Computed values

CuAlGeSe4 [I-4], +2% biaxial strain in the (100) plane by vdW-DF-C09 → computed lowest direct band-gap energy E_dir 0.888 eV
MoTe2, sheet, -0.5% biaxial strain in its plane by DFT-PBEsol → computed lowest direct band-gap energy E_dir 1.251 eV
Ge₄SSe₂Te [Pm, monoclinic], -1% biaxial strain in the (001) plane by GW (G₀W₀@PBE) → computed lowest direct band-gap energy E_dir 0.911 eV
YAlS3 [R-3c], at 2.5 GPa by DFT-HSE06 → computed lowest direct band-gap energy E_dir 2.279 eV
ScSbSe₃, 2D sheet by HSEsol → computed lowest direct band-gap energy E_dir 1.801 eV
CdSnO₂ [P4mm, tetragonal], at 1.5 GPa by HSE06@PBE → computed lowest direct band-gap energy E_dir 1.421 eV
HfSnSi₂O₈ [I4̄m2, tetragonal] by HSE06@PBE → computed lowest direct band-gap energy E_dir 4.401 eV
SiSn [P6₃mc, hexagonal], -1% uniaxial strain along [1-100] by DFT-PBEsol (remark: doubtful: the gap is so narrow that the bands may be crossed or inverted) → computed lowest direct band-gap energy E_dir 0.115 eV
orthorhombic magnesium germanium nitride [Pna2₁, orthorhombic], +1.5% biaxial strain in the (001) plane by HSE06@PBE → computed lowest direct band-gap energy E_dir 3.814 eV; vs experiment: MgGeN2 (Pna21): band gap = 4.28 eV (film, optical transmittance)
InGaPAs [Pmm2], -0.5% biaxial strain in the (100) plane by GW (G₀W₀@PBE) → computed lowest direct band-gap energy E_dir 0.577 eV
Si₃GeO₈ [Pmmm, orthorhombic] by DFT-PBEsol → computed lowest direct band-gap energy E_dir 3.892 eV
K₃NaS₂O₈ [P3̄m1, trigonal], at 7.5 GPa by DFT-PBE → computed lowest direct band-gap energy E_dir 6.560 eV
aluminum nitride [F4̄3m, cubic] by DFT-PBE → computed lowest direct band-gap energy E_dir 3.911 eV; vs experiment: AlN (F-43m): smallest direct gap = 5.93 eV (film, spectroscopic ellipsometry)
TiSiO4 [Cmmm], +0.75% biaxial strain in the (001) plane by vdW-DF-cx → computed lowest direct band-gap energy E_dir 1.064 eV
NaCl-type strontium sulfide, +1% uniaxial strain along [001] by GW (G₀W₀@PBEsol) → computed lowest direct band-gap energy E_dir 4.473 eV; vs experiment: unstrained SrS (NaCl structure, Fm-3m): smallest direct gap = 4.83 eV (2 K, at X)
rhodium(III) oxide [R3̄c, rhombohedral] by r²SCAN+D3(BJ) → computed lowest direct band-gap energy E_dir 1.221 eV; vs experiment: Rh2O3 (III, Pbca): band gap = 1.2 eV